Computed values

CoNiSi₄ [P4/mmm] by PBEsol (remark: doubtful: it includes the strain energy of another functional's geometry) → ΔH_f -0.6 eV per atom
SrAlSi [P-6m2] by r2SCAN → ΔH_f -0.5 eV per atom
GeTe3S [Cm] by LDA (remark: doubtful: it includes the strain energy of another functional's geometry) → ΔH_f 0.0 eV per atom
Cs₂O [R3̄m] by PBEsol (remark: doubtful: it includes the strain energy of another functional's geometry) → ΔH_f -1.0 eV per atom; vs measured: formation enthalpy = -345.9 kJ/mol (298 K, thermochemical tables)
quasi-skutterudite Ca₃Rh₄Sn₁₃ by TPSS (remark: doubtful: it includes the strain energy of another functional's geometry) → ΔH_f -0.6 eV per atom
inverse trirutile Fe₂TeO₆ by PBEsol → ΔH_f -1.2 eV per atom
CdCrTe₂ [R3m] by PBE (remark: doubtful: it includes the strain energy of another functional's geometry) → ΔH_f -0.2 eV per atom
NbW2S6 [Cm], sheet, 1 layer by LDA (remark: doubtful: it includes the strain energy of another functional's geometry) → ΔH_f -1.0 eV per atom
Ru₂NiAl₃ [Cmmm] by PBE (remark: doubtful: it includes the strain energy of another functional's geometry) → ΔH_f -0.7 eV per atom
chalcopyrite CdSiAs2 [I-42d] by SevenNet-0 (machine-learned potential) → ΔH_f -0.1 eV per atom; vs measured: formation enthalpy = -74.5 kJ/mol
InGa₂P₂As [Imm2] by PBE → ΔH_f -0.3 eV per atom
TaW₅ [P2/m] by LDA → ΔH_f -0.1 eV per atom
MgAl2O4 spinel [Fd-3m] by revPBE+D3 (remark: doubtful: it includes the strain energy of another functional's geometry) → ΔH_f -3.0 eV per atom; vs measured: formation enthalpy = -2300.3 kJ/mol (spinel, 298 K, internally consistent dataset, optimised value)
HfZr₅Au₂Ag [Fmm2] by PBEsol → ΔH_f -0.3 eV per atom
HfNbGe2O8 [P422] by r2SCAN (remark: doubtful: it includes the strain energy of another functional's geometry) → ΔH_f -2.5 eV per atom
GeBiSbTe₄ [R3m] by PET-OMAD-S (machine-learned potential) (remark: doubtful: it includes the strain energy of another functional's geometry) → ΔH_f -0.1 eV per atom
MoAg [P21/m] by MACE-MPA-0 (machine-learned potential) → ΔH_f 0.4 eV per atom
WS2 [P63/mmc] by LDA → ΔH_f -1.0 eV per atom; vs measured: formation enthalpy = -259.4 kJ/mol, or -0.8962 eV/atom (thermochemical tables)
Fe3NiAu4 [P2/m] by LDA → ΔH_f 0.2 eV per atom
ordered Ge₀.₃₇₅Si₀.₆₂₅ [Cm] by PBEsol → ΔH_f 0.0 eV per atom
ordered In₀.₅Ga₀.₅Se, isolated sheet by PBEsol → ΔH_f -0.5 eV per atom
C40 VSi2 [P6422] by PBE → ΔH_f -0.5 eV per atom; vs measured: formation enthalpy = -125.6 kJ/mol (hexagonal)
Sb2S2BrI [Pmn21] by r2SCAN+rVV10 (remark: doubtful: it includes the strain energy of another functional's geometry) → ΔH_f -0.6 eV per atom
ZrSi₂N₄ [P2₁/m] by PET-OMat-S (machine-learned potential) → ΔH_f -1.2 eV per atom
Na2LiGa3S3Se3 [P31m] by PBE+D3(BJ) (remark: doubtful: it includes the strain energy of another functional's geometry) → ΔH_f -0.9 eV per atom
In3GaPAs3 [Pm] by PET-OMat-S (machine-learned potential) → ΔH_f -0.2 eV per atom
ZnSiO₃ ilmenite by PBE → ΔH_f -2.1 eV per atom; vs measured: ZnSiO3 (phase not stated): formation enthalpy = -1263 kJ/mol, or -2.6171 eV/atom (298 K)
Ga₅AlP₆ [Cm] by PBE (remark: doubtful: it includes the strain energy of another functional's geometry) → ΔH_f -0.4 eV per atom
TiFeB₂ [Pmn2₁] by SevenNet-l3i5 (machine-learned potential) (remark: not the ground state) → ΔH_f -0.6 eV per atom
Tl₃VSe₃S [R3m] by LDA (remark: doubtful: it includes the strain energy of another functional's geometry) → ΔH_f -0.5 eV per atom
Ta₃TiSi₄ [Fmmm] by PBE → ΔH_f -0.3 eV per atom
AlCu [R3̄m] by vdW-DF → ΔH_f -0.1 eV per atom; vs measured: AlCu (η2, C2/m): formation enthalpy = -39.9 kJ/mol